Calculated properties

formula	symmetry	system	experimental value	functional	remark	result
PbHfO2S	#123	at p = 10 GPa	-	GGA-PBE	-	average volume per atom 17 Å³ per atom
CsCu3S2	#164	-3% uniaxial deformation along [1-100]	-	WC	doubtful	CBM effective mass 0.47 mₑ
In2Al3NP4	Cm	-1% biaxial strain in the (010) plane	-	GGA-PBEsol	-	hole conductivity effective mass (directional harmonic mean) 0.428 mₑ; E_strained − E_unstrained 2.325 meV/atom; ⟨σ_∥⟩ (tension positive) -1.832 GPa
TiTaRu2	P4/mmm	+1% biaxial strain in the (110) plane	-	PET-MAD-S 1.6 (machine-learned potential)	-	E_strained − E_unstrained 2.542 meV/atom; ⟨σ_∥⟩ (tension positive) 2.654 GPa
Ag2CuSn	#156	-	-	BLYP	-	density of states within about 0.2 eV of the Fermi energy 0.358 states/eV per atom; average Fermi velocity 9.428 10⁵ m/s
VCrCl6	-	sheet, -0.5% uniaxial strain in its plane, at right angles to a shortest lattice vector	-	GGA-PBEsol	-	highest spin magnetic moment among all atomic sites 2.860 Bohr magnetons
Li4TeSeO8	Amm2	-1.5% biaxial strain in the (001) plane	-	GGA-PBEsol	-	average volume per atom 11 Å³ per atom
SnSi4Ge5	#8	-	-	DFT-LDA	-	hole conductivity effective mass (directional harmonic mean) 0.120 mₑ
hexagonal nickel(II) telluride	-	(0001) plane strained biaxially by -0.5%	unstrained NiTe (P63/mmc): volume = 18.15 Å³/atom (diffraction)	PW91	-	average volume per atom 19 Å³ per atom
NbW	#221	-	-	GGA-PBE	-	unit-cell parameter a 3.241 Å; density 13.50 g cm⁻³; mean nearest-neighbor separation 2.807 Å
Hf3TiAlSi3	Pm	-	-	GGA-PBEsol	-	average volume per atom 17 Å³ per atom
Ir8GeSi7	R3	-	-	SevenNet-l3i5 (machine-learned potential)	-	elastic stiffness coefficient c44 32.98 GPa; Poisson's ratio from the Hill-averaged bulk and shear moduli 0.430; longitudinal wave velocity of the polycrystalline aggregate 4.581 km s⁻¹; polycrystalline transverse sound velocity 1.600 km s⁻¹; elastic-constant Debye temperature T_D 226.5 K